Simulation summary

tetragonal YInGa2N4 (I-4)
functional: PET-MAD-S 1.6 (machine-learned potential)
mean atomic volume: 13.9 Å3/atom

orthorhombic P (Amm2), (001) biaxial strain, ε = +2%
functional: LDA
mean atomic volume: 19.4 Å3/atom
measured: unstrained P (Cmce): volume 19.03 Å³/atom (293 K, diffraction)

wurtzite CdO (P6_3mc)
functional: GGA-PBEsol
mean atomic volume: 16.3 Å3/atom
measured: CdO (Fm-3m): volume 12.95 Å³/atom (diffraction)

Ti6O (P-31m), -2% biaxial strain in the (11-20) plane
functional: GGA-PBEsol
mean atomic volume: 14.5 Å3/atom
measured: unstrained Ti6O (P-31m): volume 15.43 Å³/atom (diffraction)

monoclinic Cd2SnSe2Te (C2/m)
functional: HSE12s
mean atomic volume: 26.1 Å3/atom

orthorhombic Cs4Ag2TaNbSe8 (F222)
functional: GGA-PBEsol
mean atomic volume: 34.1 Å3/atom

hexagonal Tm2In (P6_3/mmc)
functional: GGA-PBEsol
mean atomic volume: 27.3 Å3/atom
measured: volume 26.58 Å³/atom (diffraction)

TmSc2O4I (P4/mmm)
functional: r²SCAN
mean atomic volume: 15.9 Å3/atom

orthorhombic Nb2PdSi2 (Immm), -1.5% axial strain in the [100] direction
functional: r²SCAN
mean atomic volume: 15.1 Å3/atom

rhombohedral TiV2MoO6 (R3), (11-20) biaxial strain, ε = -1.2%
functional: PET-OMat-S (machine-learned potential)
mean atomic volume: 11.1 Å3/atom

orthorhombic WMoAl2 (Cmmm)
functional: OFR2
mean atomic volume: 15.1 Å3/atom

tetragonal Cd2MgS2Te (I-4m2)
functional: r2SCAN+rVV10
mean atomic volume: 27.0 Å3/atom

NaTaN2 (R-3m), at 5 GPa
functional: SCAN
mean atomic volume: 11.4 Å3/atom

Au4Cr (I4/m)
functional: r²SCAN
remark: not the ground state
mean atomic volume: 17.1 Å3/atom

cubic MgTiCuZn (F-43m), (110) biaxial strain, ε = +2%
functional: HSE
mean atomic volume: 15.8 Å3/atom

rhombohedral MgBe4S2Se3 (R3m)
functional: vdW-DF3-opt1
mean atomic volume: 17.5 Å3/atom

orthorhombic YNi4Al (Cmmm)
functional: MACE-MPA-0 (machine-learned potential)
mean atomic volume: 14.2 Å3/atom

triclinic WSCl4 (P-1), P = 1 GPa
functional: r2SCAN+D3(BJ)
mean atomic volume: 24.2 Å3/atom
measured: WSCl4 (P-1) at ambient pressure: volume 26.27 Å³/atom (diffraction)

wurtzite GaP
functional: r²SCAN
mean atomic volume: 20.3 Å3/atom
measured: GaP (F-43m): volume 20.24 Å³/atom (diffraction)

tetragonal YSc2InN4 (I-4m2), (001) biaxial strain, ε = -0.8%
functional: r²SCAN
mean atomic volume: 12.5 Å3/atom

CdZnSeTe (Pmm2), +2% biaxial strain in the (001) plane
functional: Stillinger-Weber (force field)
mean atomic volume: 28.5 Å3/atom

hexagonal Cd3SeC3 (P-6m2)
functional: SevenNet-l3i5 (machine-learned potential)
mean atomic volume: 17.0 Å3/atom

LuIr (P63/mmc), -1.2% uniaxial strain along [0001]
functional: N12
mean atomic volume: 21.3 Å3/atom
measured: unstrained LuIr (Pm-3m): volume 18.50 Å³/atom (diffraction)

NbAgCu4 (F-43m)
functional: PET-OMat-S (machine-learned potential)
mean atomic volume: 13.6 Å3/atom

cubic TaMn4Ru (F-43m), (111) biaxial strain, ε = +2%
functional: BEEF-vdW
mean atomic volume: 12.8 Å3/atom

Cd4LaY (F-43m)
functional: PET-OMAD-S (machine-learned potential)
mean atomic volume: 23.9 Å3/atom

rhombohedral CsLi2ScBr6 (R-3)
functional: PET-MAD-S 1.6 (machine-learned potential)
mean atomic volume: 34.2 Å3/atom

HfMo5Ge2 (P-4m2)
functional: HSE
mean atomic volume: 15.5 Å3/atom

rhombohedral InScAl3N5 (R3m)
functional: GGA-PBEsol
mean atomic volume: 12.2 Å3/atom

monoclinic In5P2As2Sb (Cm), +0.8% axial strain in the [100] direction
functional: GFN1-xTB (tight binding)
mean atomic volume: 28.5 Å3/atom

orthorhombic In2Ga2As3Sb (Amm2)
functional: r2SCAN+SOC
mean atomic volume: 27.1 Å3/atom

trigonal Ta2TiSi3C6 (P3m1)
functional: optB86b-vdW
mean atomic volume: 12.1 Å3/atom